K2MnV2O7 (P-421m): calculated and measured properties

Lattice constant c
- lab: 5.537 Å (single crystal, single-crystal X-ray diffraction)
- calculated, PBE+U: 5.681 Å
- calculated, PBEsol: 5.516 Å

Lattice constant a
- lab: 8.609 Å (single crystal, single-crystal X-ray diffraction)
- calculated, PBE+U: 8.756 Å
- calculated, PBEsol: 8.536 Å